Task: estimate the r2SCAN result for Fe5Ga in C2/m, no. 12 (+2.4% uniaxial strain along [010], other dimensions held) (remark: without LO-TO splitting).
Answer: highest zone-center phonon 311 cm⁻¹

Task: estimate the r2SCAN result for epsilon-Fe (+2.25% shear strain between [0001] and [1-100]) (remark: without LO-TO splitting).
Answer: highest zone-center phonon 339 cm⁻¹

Q: What does PET-OMat-S (machine-learned potential) give for MnFe2Ni in I4/mmm (+2% biaxial strain in the (001) plane, other dimensions held) (remark: without LO-TO splitting)?
A: The highest zone-center phonon is 246 cm⁻¹.

Q: What does LDA give for SnIn2Se4 in R-3m, no. 166 (remark: without LO-TO splitting)?
A: The highest zone-center phonon is 195 cm⁻¹.

Q: What does r2SCAN give for Ru2Cu in P-6m2, no. 187 (on the lattice of Ru2Rh) (remark: without LO-TO splitting)?
A: The highest zone-center phonon is 271 cm⁻¹.

Q: What does r2SCAN give for Be2Cd3STe4 in Imm2 (at 4 GPa) (remark: without LO-TO splitting)?
A: The highest zone-center phonon is 564 cm⁻¹.

Q: What does SOGGA give for MoSi2-type Au2Al (-0.5% biaxial strain in the (001) plane) (remark: without LO-TO splitting)?
A: The highest zone-center phonon is 217 cm⁻¹.

Task: estimate the HSE12s result for Mn2CoZn in P4mm, no. 99 (remark: doubtful; without LO-TO splitting).
Answer: highest zone-center phonon 211 cm⁻¹

Task: estimate the HSE06 result for BaSrCa2Sb2O in I4mm, no. 107 (-3.6% biaxial strain in the (001) plane, other dimensions held) (remark: without LO-TO splitting).
Answer: highest zone-center phonon 331 cm⁻¹

Measurements on ZnS (F-43m) find a highest zone-centre phonon of 277 cm⁻¹ (Raman scattering at room temperature).
Q: What does PBEsol give for ZnS in I4/m, no. 87 (remark: without LO-TO splitting)?
A: The highest zone-center phonon is 389 cm⁻¹.

Task: estimate the MACE-MPA-0 (machine-learned potential) result for Cd3Nb2O8 in C2/m, no. 12 (remark: without LO-TO splitting).
Answer: highest zone-center phonon 762 cm⁻¹

Q: What does r²SCAN+D3(BJ) give for SNF in P-421c, no. 114 (at 2 GPa) (remark: without LO-TO splitting)?
A: The highest zone-center phonon is 1168 cm⁻¹.